Computed values

- Zr3HfC4 in No. 221, under uniaxial strain of +2% in the [111] direction: LAK theoretical band-gap energy 0.00 eV
- germanium oxide in No. 20: PBEsol theoretical band-gap energy 3.25 eV [experiment: GeO2 (rutile, P42/mnm): optical gap 5.35 eV (direct-allowed transition)]
- Al3Ga2InN6 in No. 8, under uniaxial strain of +0.5% in the [001] direction: PBEsol theoretical band-gap energy 1.94 eV
- B1 potassium iodide: LDA theoretical band-gap energy 3.90 eV [experiment: band gap 6.07 eV (NaCl structure)]
- Ga3InN4 in No. 31: HSE06@PBE theoretical band-gap energy 2.18 eV [experiment: In0.25Ga0.75N (alloy, wurtzite, P63mc): band gap 2.71 eV (film, spectroscopic ellipsometry)]
- CuPd3 in No. 47: AM05 theoretical band-gap energy 0.00 eV
- Ir3RuO8 in No. 148, (11-20) biaxial strain, ε = +2%: PBE theoretical band-gap energy 0.00 eV
- Cd2Ti2P3Cl3 in C2/m: PBEsol0 theoretical band-gap energy 1.50 eV
- GaAlNAs in P3m1: LDA (VWN) theoretical band-gap energy 0.00 eV
- ε-dititanium nitride, under uniaxial strain of +3% in the [100] direction: PBE theoretical band-gap energy 0.00 eV
- SnPbSeTe in No. 160: PBE theoretical band-gap energy 0.25 eV
- Sn2GeSiO8 in C2, +1.5% uniaxial strain along [100]: PBEsol theoretical band-gap energy 2.65 eV